L21 InMnPd2, -0.75% (001) biaxial strain by DFT-HSE06 -> volume 17 Å^3/atom
tetragonal InRh2Zn in P4/mmm, +2% (110) biaxial strain by DFT-PBEsol -> density of states within about 0.2 eV of the Fermi energy 0.337 states/eV per atom, average vF 5.912 10⁵ m/s, elastic strain energy 11.45 meV per atom, avg. in-plane stress (+ = tension) 5.959 GPa
tetragonal CaHfIr2Nb in I-4m2 by r²SCAN-L -> density of states within about 0.2 eV of the Fermi energy 0.586 states/eV per atom
monoclinic HfS3 in P2_1/m, ε_[010] = -4.5%, uniaxial by r²SCAN+D3(BJ) -> volume 20 Å^3/atom
rhombohedral NiO in R-3m, ε_[1-100] = -2%, uniaxial by rigid-ion Morse (force field) -> volume 9 Å^3/atom; vs experimental value: unstrained NiO (Fm-3m): volume 9.08 Å³/atom (diffraction)
cubic CuV7 in Im-3m by r²SCAN-L -> volume 13 Å^3/atom
rhombohedral GeH in R-3m by PBE0 -> theoretical band-gap energy 2.4 eV
rhombohedral BeCdMg2S4 in R3m by PET-OMat-S (machine-learned potential) -> volume 22 Å^3/atom
trigonal Pt2Se6Ti in P-3m1, P = 6 GPa by HISS -> theoretical band-gap energy 0.0 eV
trigonal Bi2Ge2O5 in P-3m1 by DFT (LDA) -> density of states within about 0.2 eV of the Fermi energy 0.127 states/eV per atom
infinite-layer LaNiO2, -2.4% (001) biaxial strain by DFT-PBEsol -> volume 12 Å^3/atom
tetragonal AuCaSnZn2 in I4mm, using the CaAuZn2Ge cell parameters by optB88-vdW -> theoretical band-gap energy 0.0 eV